Calculated properties

Mn3Ga, (10-10) film, about 9 Å thick | PBEsol+DMFT (remark: not the ground state) | largest paramagnetic-state d-shell local moment at long times 2.617 Bohr magnetons | largest instantaneous d-shell magnetic moment 3.079 Bohr magnetons
HfTa₂Nb₃N₆ (P-6m2, no. 187), neutral antisite hafnium on the tantalum sublattice, cell size N_atoms = 48 | PBEsol | near-Fermi-level density of states (DOS, window half-width ≈ 0.4 eV) 0.243 states/eV per atom
Li₂ZrO₃ (lithium zirconate) (Cmmm, no. 65), (010) face, 9.5 Å thick film | HSE06 | computed minimum direct band gap 5.839 eV [experimental value: bulk Li2ZrO3 (C2/c): smallest direct gap 5.5 eV (powder, UV-vis diffuse reflectance)]
ZrS₂ (zirconium disulfide) (R-3m, no. 166), 2D sheet, 2 monolayers | MS2 | reciprocal of the direction-averaged inverse hole effective mass 0.287 m0
LaPSe (Pnma), neutral Se vacancy, 24-atom cell, from the pure elements | r²SCAN | defect formation energy 2.99 eV
NiCN₂ (nickel carbodiimide) (Cmcm, no. 63), neutral antisite carbon on the nickel sublattice, 32 atoms per supercell, pure elements as reference | BEEF-vdW (remark: doubtful: it includes the strain energy of another functional's geometry) | defect formation energy 2.95 eV
CaNiPN (P4/nmm, no. 129), (100) face, 5.4 Å thick film | HSEsol | near-Fermi-level density of states (DOS, window half-width ≈ 0.2 eV) 0.251 states/eV per atom
ZrCoC (P-62m, no. 189) | r²SCAN | near-Fermi-level density of states (DOS, window half-width ≈ 0.4 eV) 0.344 states/eV per atom | DOS spin polarization near EF -32.46 % | largest local magnetic moment (spin contribution) 1.229 Bohr magnetons
Al₅B₂₀CN₂₄ (P1, no. 1) | B3PW91 | computed largest spacing between adjacent energy levels near the Fermi level 2.912 eV | computed occupied-unoccupied gap 1.853 eV | largest local magnetic moment (spin contribution) 0.324 Bohr magnetons
Mg₅Ag₅Zn₂ (C2/m, no. 12), neutral magnesium-site vacancy (site 2 of 3), 36 atoms per supercell, pure elements as reference | SG4 (remark: doubtful: it includes the strain energy of another functional's geometry) | defect formation energy 1.21 eV
PbAl₂SnO₆ (Amm2, no. 38) | HSE06 (remark: doubtful: it includes the strain energy of another functional's geometry) | formation energy per atom -2.10 eV per atom
LaRu₂SiAs (I4mm, no. 107), neutral silicon-site vacancy, 25 atoms per supercell, pure elements as reference | PBEsol | defect formation energy 4.52 eV
Ta₂Nb (P-3m1, no. 164), (10-10) face, 8.0 Å thick film | PET-MAD-S 1.6 (machine-learned potential) | surface energy γ 2.89 J/m²
Mn₃P (I-4, no. 82), (100) face, 8.8 Å thick film | r²SCAN | near-Fermi-level density of states (DOS, window half-width ≈ 0.2 eV) 0.533 states/eV per atom | DOS spin polarization near EF -16.12 % | largest local magnetic moment (spin contribution) 4.006 Bohr magnetons
TaCrGaC (P-3m1, no. 164), germanium atom occupying a carbon lattice site (next to 6 Cr), 1/8 substitution | PET-OMat-S (machine-learned potential) | substitution energy 2.56 eV
Rh₂NiAl₃ (P4/mmm, no. 123), neutral aluminum-site vacancy (14-fold site), 24 atoms per supercell, pure elements as reference | MS0 (remark: doubtful: it includes the strain energy of another functional's geometry) | defect formation energy 2.73 eV